realgar (As4S4) (P21/c): theory against experiment

Band gap: calculated: TASK 2.21 eV; HSE06@PBE 2.21 eV; r2SCAN+rVV10 1.77 eV; an optimally tuned hybrid with spin-orbit coupling 2.61 eV; HSE06 2.54 eV; evGW0 2.82 eV; r2SCAN+D4 1.79 eV; PBE0@PBE 2.89 eV; optB86b-vdW 1.40 eV; r2SCAN+D3(BJ) 1.79 eV; G0W0 with spin-orbit coupling 2.95 eV; LDA 1.43 eV; DD-r2SCANH with spin-orbit coupling 2.88 eV; rev-vdW-DF2 1.31 eV | measured: 2.5 eV (realgar)
Bulk modulus: calculated: r2SCAN+rVV10 14 GPa | measured: 8.1 GPa (energy-dispersive X-ray diffraction); 10.5 GPa (single crystal, hydrostatic single-crystal X-ray diffraction to 5.4 GPa)
Formation energy: calculated: optB86b-vdW -0.146 eV/atom; r2SCAN+rVV10 -0.141 eV/atom | measured: -31.3 kJ/mol for AsS, or -0.162 eV/atom (formation enthalpy, realgar (α), 298 K); -30.9 kJ/mol for AsS, or -0.16 eV/atom (formation enthalpy, realgar, 298.15 K); -138.1 kJ/mol, or -0.1789 eV/atom (formation enthalpy, 298.15 K, derived from fluorine bomb calorimetry); -146 kJ/mol, or -0.189 eV/atom (formation enthalpy, α, monoclinic, 298.15 K)
Density: calculated: r2SCAN+D3(BJ) 3.563 g/cm³; r2SCAN+rVV10 3.55 g/cm³; optB86b-vdW 3.62 g/cm³ | measured: 3.6 g/cm³ (realgar, specific gravity of mineral); 3.48 g/cm³ (realgar, mineral specific gravity); 3.56 g/cm³ (realgar, 298 K); 3.5 g/cm³ (pararealgar, from X-ray cell)
Volume: calculated: PET-OMAD-S+D3(BJ) (machine-learned potential) 20.95 Å³/atom; optB86b-vdW 24.55 Å³/atom; r2SCAN+rVV10 24.99 Å³/atom; rev-vdW-DF2 24.36 Å³/atom; r2SCAN+D3(BJ) 24.92 Å³/atom | measured: 25.11 Å³/atom (293 K, diffraction)